Calculated properties

* AgInTe<sub>2</sub> (silver indium telluride) in R3m, #160, under biaxial strain of +0.8% in the (11-20) plane: PBE DOS within ~0.2 eV of E<sub>F</sub> 0.205 states/eV per atom, Fermi-surface average of v<sub>F</sub> 3.212 10⁵ m/s, strain-induced change in total energy 0.556 meV/atom, average in-plane normal stress (+ tensile, − compressive) 0.354 GPa
* Al2O3 in R3m, -2% biaxial strain in the (0001) plane: PBE hole effective mass m<sub>h</sub>* harmonically averaged over directions 0.788 m₀, strain-induced change in total energy 13.45 meV/atom, average in-plane normal stress (+ tensile, − compressive) -11.92 GPa
* Au<sub>3</sub>In<sub>3</sub>Sb<sub>2</sub> in Pmm2, #25: MACE-MPA-0 (machine-learned potential) heat of formation -0.07 eV atom⁻¹
* h-boron nitride in P6<sub>3</sub>/mmc, #194, uniaxially strained by +1.5% along [0001]: non-SCC DFTB+LJ (tight binding) (remark: doubtful) hole effective mass m<sub>h</sub>* harmonically averaged over directions 0.956 m₀
* thiospinel tricobalt tetrasulfide, under biaxial strain of -0.75% in the (110) plane: PET-MAD-S 1.6 (machine-learned potential) mean atomic volume 14.0 Å^3/atom [measured: unstrained Co3S4 (Fd-3m): volume = 14.84 Å³/atom (diffraction)]
* VIr2TaO8 in Cmm2: SevenNet-0 (machine-learned potential) lowest optical-branch frequency at the BZ center (negative for an imaginary mode) 88.79 cm⁻¹
* Cu<sub>2</sub>ZnSnS<sub>3</sub>Se in P1, #1, P1 ordering, 42% unlike pairs: r2SCAN mass density 4.902 g/cm³, avg. NN distance r<sub>NN</sub> 2.334 Å, cell parameter a 6.710 Å, b-axis length 6.717 Å, unit-cell edge length c 7.752 Å
* ordered Si<sub>0.5</sub>Ge<sub>0.5</sub> in R-3m, #166, uniaxially strained by +1% along [0001]: GFN1-xTB (tight binding) strain-induced change in total energy 0.871 meV/atom, uniaxial stress σ (positive in tension) 1.156 GPa
* ordered Li<sub>3</sub>OCl<sub>0.5</sub>Br<sub>0.5</sub> in P4/mmm, #123: r2SCAN (remark: doubtful) average electron effective mass 0.43 m₀
* InGa3O6 in R3, on the lattice of Al3InO6: PBEsol calculated E<sub>g</sub>^dir 2.858 eV [measured: In0.5Ga1.5O3 (alloy, monoclinic beta-Ga2O3 type (dominant), C2/m): band gap = 4.55 eV (film)]
* cubic cesium calcium bromide, at 1.5 GPa: RPBE calculated E<sub>g</sub>^dir 5.046 eV
* V<sub>3</sub>MoO<sub>6</sub> in R3, #146: PBEsol mean atomic volume 9.7 Å^3/atom
* ScGa3O6 in P-3m1: LDA (remark: doubtful) hole effective mass m<sub>h</sub>* harmonically averaged over directions 0.688 m₀
* ordered In<sub>0.25</sub>Ga<sub>0.5</sub>Al<sub>0.25</sub>Sb in R3m, #160, under biaxial strain of -1.5% in the (0001) plane: r2SCAN strain along the (0001) plane normal 0.764 %
* Li<sub>8</sub>VO<sub>6</sub> in R-3, #148, under biaxial strain of +2% in the (0001) plane: SCAN largest local magnetic moment (spin contribution) 1.025 μB
* La<sub>2</sub>TiBiO<sub>6</sub> in P4/mmm, #123: r2SCAN (remark: doubtful: it includes the strain energy of another functional's geometry) heat of formation -2.59 eV atom⁻¹
* Cu<sub>2</sub>FeSiTe<sub>4</sub> in Fmm2, #42: PBE+U average electron effective mass 0.46 m₀
* TiSSe in P-6m2, #187, lattice fixed to that of MoSSe: r2SCAN+rVV10 DOS within ~0.2 eV of E<sub>F</sub> 0.298 states/eV per atom
* CoCu in Pm-3m, #221, lattice fixed to that of CoPd: PBEsol DOS within ~0.2 eV of E<sub>F</sub> 1.214 states/eV per atom, Fermi-surface average of v<sub>F</sub> 2.646 10⁵ m/s, DOS spin polarization near E<sub>F</sub> -72.46 %, largest local magnetic moment (spin contribution) 1.671 μB
* Mg<sub>2</sub>TlGa in F-43m, #216: r2SCAN heat of formation 0.11 eV atom⁻¹
* InS, sheet, -0.75% biaxial strain in its plane: MS2 VBM depth below vacuum 6.64 eV
* H2FeO2 in P-3m1: rev-vdW-DF2 mean atomic volume 8.0 Å^3/atom [measured: H2FeO2 (Cmcm): volume = 7.45 Å³/atom (diffraction)]
* Ca2CoSi2O7 in P-421m, spins ferromagnetic: r2SCAN0 largest local magnetic moment (spin contribution) 2.740 μB [measured: Ca2CoSi2O7 (P-421m): ordered moment = 3.1 μB (for Co, give or take 0.2, at 2 K, by neutron diffraction, on a single crystal)]
* TiCoSi in P-62m, -4.5% biaxial strain in the (0001) plane: PBE DOS within ~0.2 eV of E<sub>F</sub> 0.552 states/eV per atom